* ordered In0.5Ga0.5Sb [P4/nmm]: HISS electronic DOS in a window of about ±0.4 eV centered on the Fermi energy 0.329 states/eV per atom
* ordered Cu2Al0.5Ga0.5S3 [Cm]: PBEsol electronic DOS in a window of about ±0.4 eV centered on the Fermi energy 0.491 states/eV per atom, polycrystalline shear modulus in the Voigt-Reuss-Hill approximation 30.09 GPa, Young's modulus E in the Hill approximation 81.28 GPa, maximum zone-centre phonon frequency ω_max of the modelled cell 439.3 cm^-1, formation energy referenced to the Imm2 phases of Cu2AlS3 and Cu2GaS3 0.513 meV atom⁻¹, νH 0.350
* Mg3Y6Al2In [Immm], +4.5% shear strain between [010] and [001]: MS0 electronic DOS in a window of about ±0.4 eV centered on the Fermi energy 0.551 states/eV per atom, total energy per atom referenced to zero strain 10.04 meV atom⁻¹, shear stress 2.810 GPa
* Ag10PtAu [Fmmm], (100) in-plane biaxial strain of +3%: HSE06 electronic DOS in a window of about ±0.4 eV centered on the Fermi energy 0.240 states/eV per atom, average in-plane normal stress (+ tensile, − compressive) 4.439 GPa
* TaIr2Cu [Immm]: HSE06 electronic DOS in a window of about ±0.4 eV centered on the Fermi energy 0.339 states/eV per atom
* CaPdRuSi2 [F222]: AM05 electronic DOS in a window of about ±0.4 eV centered on the Fermi energy 0.414 states/eV per atom
* epsilon-dititanium nitride [P4_2/mnm]: HSEsol electronic DOS in a window of about ±0.4 eV centered on the Fermi energy 0.339 states/eV per atom
* ordered PtS0.5Se1.25Te0.25 [P3m1], (0001) in-plane biaxial strain of +1.5%: r2SCAN+D3(BJ) electronic DOS in a window of about ±0.4 eV centered on the Fermi energy 0.261 states/eV per atom, total energy per atom referenced to zero strain 4.894 meV atom⁻¹, average in-plane normal stress (+ tensile, − compressive) 2.537 GPa
* NbCo2 [Fd-3m]: PBEsol+SOC electronic DOS in a window of about ±0.4 eV centered on the Fermi energy 1.524 states/eV per atom
* ZrTi4NbN6 [P3m1]: r2SCAN+SOC electronic DOS in a window of about ±0.4 eV centered on the Fermi energy 0.414 states/eV per atom
* Co4N [Pm-3m]: LDA electronic DOS in a window of about ±0.4 eV centered on the Fermi energy 1.317 states/eV per atom, degree of spin polarisation around EF -66.32 %, maximum local spin moment 1.859 μ_B; vs experiment: Co4N (Pm-3m): ordered moment 1.75 μB (film, for Co, 17 K, polarised neutron reflectivity at 0.5 T)
* PtAu2Al [I4/mcm]: r2SCAN+SOC electronic DOS in a window of about ±0.4 eV centered on the Fermi energy 0.368 states/eV per atom